| formula | symmetry | case | functional | result | experiment |
|---|---|---|---|---|---|
| Cs$_2$TeI$_6$ | No. 225 | - | HSE06@PBE | computed band gap 1.94 eV | band gap 1.5 eV (powder, 300 K, UV-vis absorption) |
| zinc-blende ZnS | No. 216 | biaxial ε$_∥$ = -1%, (001) plane | PET-OMAD-S (machine-learned potential) | volume 19.1 Å³/atom | unstrained ZnS (F-43m): volume 19.84 Å³/atom (diffraction) |